HSE03 gives In3As2Sb(11-20) in P3m1 (4.4 Å film) a computed Eg^dir of 2.029 eV.
HSE06 gives a two-dimensional structure of gallium(II) sulfide in R-3m (2 layers) a computed Eg^dir of 3.067 eV. In experiments on GaS (3-layer polytype, R-3m), the band gap is 2.55 eV (film, room-temperature photoluminescence).
LDA gives 4H-silicon carbide(10-10) (5.3 Å film, hydrogen-capped) a computed Eg^dir of 3.194 eV. Experiment gives bulk SiC (3C, F-43m) a smallest direct gap of 6.0 eV (298 K).
PBE+D3(BJ) predicts that sphalerite (zinc sulphide) has a computed Eg^dir of 2.175 eV. When ZnS (F-43m) is measured, the band gap is 3.8 eV (zincblende, direct).
RPBE predicts that Hf3Zr2S10 in C2/m has a computed Eg^dir of 0.924 eV.
HSE06@PBE predicts that Zn3STe2(0 1 0) in Cm (18.9 Å film) has a computed Eg^dir of 1.921 eV.
PBEsol predicts that AlGa2PAs2(1 0 0) in I-4m2 (5.9 Å film) has a computed Eg^dir of 0.647 eV.
HSE06@PBE predicts that CdHgZnTe3 in Imm2 has a computed Eg^dir of 0.846 eV.
PW91 predicts that the (10-10) surface of In5AlN6 (indium aluminum nitride) in P31m (10.4 Å film) has a computed Eg^dir of 0.664 eV.
LDA predicts that chalcopyrite MgSiP2 in I-42d has a computed Eg^dir of 1.257 eV. In the lab, it shows a band gap of 2.34 eV (chalcopyrite, UV-vis-NIR transmittance).
HSE06@PBE gives a two-dimensional structure of 4H-tin(IV) sulfide in P63mc (1 layer) a computed Eg^dir of 2.658 eV. When bulk SnS2 (CdI2 type, P-3m1) is measured, the smallest direct gap is 2.88 eV (single crystal, forbidden direct transitions, optical absorption).
HSE06@PBE gives LiSi2N3(1 1 0) in Cmc21 (4.6 Å film) a computed Eg^dir of 4.705 eV.